crystal & symmetry & functional & result & lab value \\
\hline
CuAu$_{3}$Hf$_{2}$ & P4mm, No. 99 & OFR2 & E$_{f}$ -0.5 eV per atom & - \\
TiSiO4 & I-4m2 & MACE-MPA-0 (machine-learned potential) & compression modulus 207 GPa & - \\
LaMg$_{3}$ & Pm$\bar{3}$m, No. 221 & HSE06 hybrid DFT & V/N 28 A^3/atom & LaMg3 (Fm-3m): volume = 26.16 Å³/atom (diffraction) \\
SrRaSTe & R3m, No. 160 & DD-PBE0 & calculated E$_{g}$^dir 3.390 eV & - \\